Computed values

Within r²SCAN, WZr3 (Immm, #71) is found to have a density of 8.983 g/cm³, a mean distance to the nearest neighbour of 2.837 Å, a lattice constant a of 3.433 Å, a lattice constant b of 4.929 Å, a lattice constant c of 9.996 Å and a mean distance from the Zr site to its 14 nearest neighbours of 3.236 Å.

Within r²SCAN, ZnCa3O4 (Pm, #6) is found to have a density of 3.380 g/cm³, a mean distance to the nearest neighbour of 2.149 Å, a lattice constant a of 4.784 Å, a lattice constant b of 3.833 Å, a lattice constant c of 6.687 Å and a β of the conventional cell of 90.10 °.

Al3AgZr3Si2 (P-62m, #189) was studied in GGA-PBEsol, where its density equals 5.620 g/cm³, its mean distance to the nearest neighbour equals 2.637 Å, its lattice constant a equals 6.828 Å, its lattice constant c equals 3.796 Å and its mean distance from the Ag site to its 9 nearest neighbours equals 2.659 Å.

In3As2P (I-4m2, #119) was studied in GGA-PBEsol, where its density equals 5.331 g/cm³, its mean distance to the nearest neighbour equals 2.597 Å, its lattice constant a equals 4.261 Å, its lattice constant c equals 18.02 Å and its mean distance from the P site to its 4 nearest neighbours equals 2.568 Å.

Within r²SCAN, ordered Hf0.5Ti0.5B2 (P6/mmm, #191) is found to have a density of 8.106 g/cm³, a mean distance to the nearest neighbour of 2.002 Å, a lattice constant a of 3.083 Å, a lattice constant c of 6.709 Å and a mean distance from the Ti site to its 12 nearest neighbours of 2.391 Å.

Ta3FeRh2 (P4/mmm) was studied in r²SCAN, where its density equals 14.77 g/cm³, its mean distance to the nearest neighbour equals 2.703 Å, its lattice constant a equals 2.881 Å, its lattice constant c equals 10.90 Å and its mean distance from the Ta site to its 14 nearest neighbours equals 2.902 Å.

Within r²SCAN, germanium disulphide (Pna21, #33) is found to have a density of 3.158 g/cm³, a mean distance to the nearest neighbour of 2.220 Å, a lattice constant a of 6.062 Å, a lattice constant b of 7.956 Å, a lattice constant c of 5.965 Å and a mean distance from the Ge site to its 4 nearest neighbours of 2.229 Å. Experiment gives GeS2 (orthorhombic, Fdd2) a density of 3.01 g/cm³ (298 K).

Within r²SCAN, CuRhIr2 (Pmm2, #25) is found to have a density of 16.93 g/cm³, a mean distance to the nearest neighbour of 2.639 Å, a lattice constant a of 2.705 Å, a lattice constant b of 3.753 Å, a lattice constant c of 5.322 Å and a mean distance from the Cu site to its 12 nearest neighbours of 2.668 Å.

Within r²SCAN, NiRuMo2 (Pmmm, #47) is found to have a density of 10.58 g/cm³, a mean distance to the nearest neighbour of 2.655 Å, a lattice constant a of 2.735 Å, a lattice constant b of 3.786 Å, a lattice constant c of 5.328 Å and a mean distance from the Ru site to its 12 nearest neighbours of 2.695 Å.

Within r²SCAN, BeS (P42/mnm) is found to have a density of 2.259 g/cm³, a mean distance to the nearest neighbour of 2.087 Å, a lattice constant a of 5.907 Å, a lattice constant c of 3.460 Å and a shortest distance from Be to another atom of 2.087 Å. In experiments on BeS (ZnS type, F-43m), the density is 2.36 g/cm³.

Mg3HgO4 (P-6m2) was studied in HSE, where its density equals 5.408 g/cm³, its mean distance to the nearest neighbour equals 2.060 Å, its lattice constant a equals 3.631 Å, its lattice constant c equals 9.075 Å and its mean distance from the Hg site to its 5 nearest neighbours equals 2.259 Å.

Heusler AlZnCu2 was studied in r²SCAN, where its density equals 7.211 g/cm³, its mean distance to the nearest neighbour equals 2.541 Å, its lattice constant a equals 5.869 Å and its mean distance from the Cu site to its 8 nearest neighbours equals 2.541 Å.

Within GGA-PBEsol, bismuth oxyselenide (I4/mmm, #139) is found to have a density of 9.636 g/cm³, a mean distance to the nearest neighbour of 2.503 Å, a lattice constant a of 3.874 Å, a lattice constant c of 12.15 Å and a mean distance from the Se site to its 20 nearest neighbours of 3.521 Å. Measurements on it find a = 3.88, c = 12.16 Å (tetragonal layered).

ordered SrSi0.5Ge0.5N2 (I-4, #82) was studied in r²SCAN, where its density equals 5.027 g/cm³, its mean distance to the nearest neighbour equals 1.983 Å, its lattice constant a equals 5.536 Å, its lattice constant c equals 7.157 Å, its mean distance from Ge to its 4 nearest neighbours equals 1.871 Å and its mean distance from Si to its 4 nearest neighbours equals 1.760 Å.

Within r²SCAN, Pd3Zn (Pm-3m) is found to have a density of 11.00 g/cm³, a mean distance to the nearest neighbour of 2.738 Å, a lattice constant a of 3.872 Å and a mean distance from the Zn site to its 12 nearest neighbours of 2.738 Å.

Within r²SCAN, Al5Ag2 (C2/m, #12) is found to have a density of 5.035 g/cm³, a mean distance to the nearest neighbour of 2.803 Å, a lattice constant a of 8.989 Å, a lattice constant b of 4.018 Å, a lattice constant c of 6.453 Å and a β of the conventional cell of 97.04 °.

Within GGA-PBEsol, rock salt lead monoselenide ((110) plane strained biaxially by +2.4%) is found to have a density of 8.115 g/cm³, a mean distance to the nearest neighbour of 3.062 Å, a shortest distance from Se to its first shell of neighbours of 3.062 Å, a longest distance from Se to its first shell of neighbours of 3.125 Å and a strain normal to the (110) plane of -1.728 %. As measured, unstrained PbSe (Fm-3m) has a density of 8.15 g/cm³ (300 K).

Within r²SCAN, In2LaKI6 (R3, #146) is found to have a density of 3.975 g/cm³, a mean distance to the nearest neighbour of 3.269 Å, a lattice constant a of 8.715 Å, a lattice constant c of 22.27 Å and a mean distance from the In site to its 6 nearest neighbours of 3.498 Å.

Within r²SCAN, NbTlO4 (Pnc2, #30) is found to have a density of 7.775 g/cm³, a mean distance to the nearest neighbour of 1.947 Å, a lattice constant a of 5.358 Å, a lattice constant b of 4.930 Å, a lattice constant c of 5.842 Å and a mean distance from the Tl site to its 6 nearest neighbours of 2.257 Å.

CdCu2GeTe2Se2 (Fmm2, #42) was studied in r²SCAN, where its density equals 5.832 g/cm³, its mean distance to the nearest neighbour equals 2.499 Å, its lattice constant a equals 8.446 Å, its lattice constant b equals 8.491 Å, its lattice constant c equals 11.52 Å and its mean distance from Te to its 4 nearest neighbours equals 2.632 Å.

BaTi2P2 (I4/mmm) was studied in r²SCAN, where its density equals 4.414 g/cm³, its mean distance to the nearest neighbour equals 2.678 Å, its lattice constant a equals 4.070 Å, its lattice constant c equals 13.40 Å and its mean distance from the Ti site to its 8 nearest neighbours equals 2.679 Å.

Within r²SCAN, Zn4SSe3 (Pmmm) is found to have a density of 6.069 g/cm³, a mean distance to the nearest neighbour of 2.594 Å, a lattice constant a of 3.704 Å, a lattice constant b of 5.264 Å, a lattice constant c of 7.445 Å and a mean distance from the Zn site to its 6 nearest neighbours of 2.628 Å.

MgSr4Te5 (I4/mmm, #139) was studied in r²SCAN, where its density equals 4.710 g/cm³, its mean distance to the nearest neighbour equals 3.182 Å, its lattice constant a equals 4.678 Å, its lattice constant c equals 32.63 Å and its mean distance from the Mg site to its 6 nearest neighbours equals 3.214 Å.

RhZrTi2 (P4/mmm, #123) was studied in r²SCAN, where its density equals 6.993 g/cm³, its mean distance to the nearest neighbour equals 2.758 Å, its lattice constant a equals 3.124 Å, its lattice constant c equals 7.051 Å and its mean distance from the Ti site to its 13 nearest neighbours equals 2.939 Å.